## As2In5N3 [R-3m, No. 166], phosphorus at the nitrogen position (PN) (site 1 of 2), 11.1% P
DFT (LDA) results
remark: doubtful: the cells may differ in a second way, such as a distortion that only some of them made, so their differences needn't come from the stated change
density of states within about 0.4 eV of the Fermi level: 0.268 states/eV per atom

## InLa4Te3(100) surface [I4/mmm, No. 139], 9.6 Å film
MACE-MPA-0 (machine-learned potential) results
surface energy: 0.46 J/m²

## MnPPd(100) surface [P4/nmm, No. 129], 9.1 Å film
HSE12s results
net moment: 1.25 μB per atom

## AgInSn [F-43m, No. 216]
DFT-r2SCAN results
energy of formation: 0.02 eV per atom

## Al4Au3Ca2In [P-4m2, No. 115], neutral gold vacancy (VAu) (4-fold site), 30-atom cell, from the pure elements
rMS-RPBEl results
remark: doubtful: it includes the strain energy of another functional's geometry
defect formation energy: 2.01 eV

## HfS2 [Fd-3m, No. 227], neutral sulfur vacancy (VS), 24-atom cell
DFT-HSE06 results
calculated widest gap near the Fermi level: 1.679 eV
calculated gap between filled and empty levels: 0.000 eV
experiment: undoped HfS2 (1T, CdI2-type, P-3m1): band gap = 1.99 eV (300 K, optical absorption)

## titanite-type CaGe2O5 [C2/c], Si substituting for Ge (6-fold site), 1 in 8
r²SCAN+rVV10 results
remark: doubtful: the cells may differ in a second way, such as a distortion that only some of them made, so their differences needn't come from the stated change
calculated widest gap near the Fermi level: 3.591 eV
calculated gap between filled and empty levels: 3.591 eV

## ScZr3Rh12 [P4/mmm], neutral Rh vacancy (site 3 of 5), 32-atom cell, from the pure elements
PET-MAD-S 1.6 (machine-learned potential) results
defect formation energy: 2.18 eV

## IrTi2V2 [I4/mmm, No. 139]
DFT-r2SCAN results
volume: 14.5 Å³ per atom

## Sc2InS [R3m], (11-20) surface, 8.8 Å film
DFT-HSE06 results
work function: 2.87 eV

## MoNi2Pt [I-4m2, No. 119]
DFT-PBEsol results
bulk modulus: 276 GPa

## SrAg5 [F-43m]
DFT (LDA) results
density of states within about 0.4 eV of the Fermi level: 0.421 states/eV per atom